{"compound": "cubic tetrafluorogermane (GeF4)", "space_group": "I-43m, No. 217", "system": "at p = 1 GPa", "method": "r2SCAN+D3(BJ)", "cell volume per atom [Å³ per atom]": 14.2, "experiment": "GeF4 (I-43m) at ambient pressure: volume = 16.50 Å³/atom (diffraction)"}
{"compound": "orthorhombic AgAuSn8", "space_group": "C222, No. 21", "system": "+2% (100) biaxial strain", "method": "r2SCAN", "cell volume per atom [Å³ per atom]": 26.2}